SevenNet-l3i5 (machine-learned potential) run on HfSi3O8 [Immm] finished: ΔH_f = -2.69 eV atom⁻¹
PBEsol+D3(BJ) run on SrGa₂Al₂ [Imm2] (remark: doubtful: it includes the strain energy of another functional's geometry) finished: ΔH_f = -0.35 eV atom⁻¹
GGA-PBE run on Cd₄S₃Se [Amm2], +3% uniaxial strain along [010] finished: mean atomic volume = 27.2 A^3/atom
MACE-MPA-0 (machine-learned potential) run on Zn3Al2SnO8 [Cm] finished: mean atomic volume = 11.1 A^3/atom
GGA-PBE run on Hf₃Si₃N₈ [Pm] (remark: doubtful) finished: orientationally averaged effective hole mass (harmonic average) = 1.712 mₑ
rev-vdW-DF2 run on MoW₃Te₈ [Imm2], -2.25% uniaxial strain along [001] finished: unit-cell edge length a = 3.553 Å, cell length b = 28.31 Å, unit-cell parameter c = 5.986 Å, density = 9.201 g/cm3, average distance from each atom to its closest neighbor = 2.720 Å, minimum first-shell distance around Te = 2.717 Å
r²SCAN run on WReSe4 [P-6m2] finished: N(E) within ~0.2 eV of E_F = 0.358 states/eV per atom, spin polarisation near the Fermi level = 86.90 %, max. atomic spin moment m_s = 0.934 μ_B
AM05 run on PbAl₂TiO₆ [I4̄2m] (remark: doubtful) finished: orientationally averaged effective hole mass (harmonic average) = 0.841 mₑ
GLLB-SC run on 8H-zinc monosulfide [P6₃mc], +1% biaxial strain in the (0001) plane finished: theoretical band gap = 3.63 eV [lab value: unstrained ZnS (8H, P63mc): band gap = 3.83 eV]
SevenNet-0 (machine-learned potential) run on InGa₂AlSb₄ [Pmm2] finished: ΔH_f = -0.14 eV atom⁻¹
GGA-PBE run on HfZrV2O8 [C222] finished: mean atomic volume = 12.7 A^3/atom
r²SCAN run on CoV2Se4 [C2/m], +2% uniaxial strain along [100], other dimensions held finished: N(E) within ~0.2 eV of E_F = 0.666 states/eV per atom, strain energy = 3.032 meV per atom, stress along the uniaxial loading direction (positive for tension) = 2.824 GPa
GGA-PBE run on FeCo₂NiB₂ [Fmm2], -1% biaxial strain in the (100) plane finished: theoretical band gap = 0.00 eV
MACE-MPA-0+D3(BJ) (machine-learned potential) run on Ga₄P₃As [Amm2] finished: bulk elastic modulus = 83 GPa
GGA-PBEsol run on Sc2PbS4 [Pnma], +1.2% biaxial strain in the (001) plane finished: largest S–ligand distance in the first coordination shell = 2.642 Å, relative change in the (001) interplanar spacing = -1.008 %
GGA-PBEsol run on SnSSe [P1] finished: mean atomic volume = 28.8 A^3/atom
DFT-LDA run on Cd₂Sn₂S₃Se [Pm], on the lattice of Pb2Sn2S3Se finished: theoretical minimum direct energy gap = 0.547 eV
PBE+U run on EuLu₂Se₄ [Pnma] finished: ΔH_f = -2.19 eV atom⁻¹
SCAN run on LaYAl2O6 [I-42m], at 4.5 GPa finished: theoretical minimum direct energy gap = 4.227 eV
revPBE run on GeCSi₂O₈ [C2] finished: ΔH_f = -1.83 eV atom⁻¹
MACE-MPA-0 (machine-learned potential) run on In2Sc3N5 [C2/m] finished: bulk elastic modulus = 177 GPa
PET-OMat-S (machine-learned potential) run on Sc₅AlN₆ [C2/m] finished: lowest zone-center optical phonon frequency (negative if imaginary) = 159.3 cm-1
GGA-PBEsol run on rock-salt caesium bromide [Fm3̄m] finished: ε_s = 5.8 [lab value: CsBr (Pm-3m): static permittivity = 6.5]
SevenNet-0 (machine-learned potential) run on In₅AlP₆ [Cm] finished: θ_D from elastic constants = 294.6 K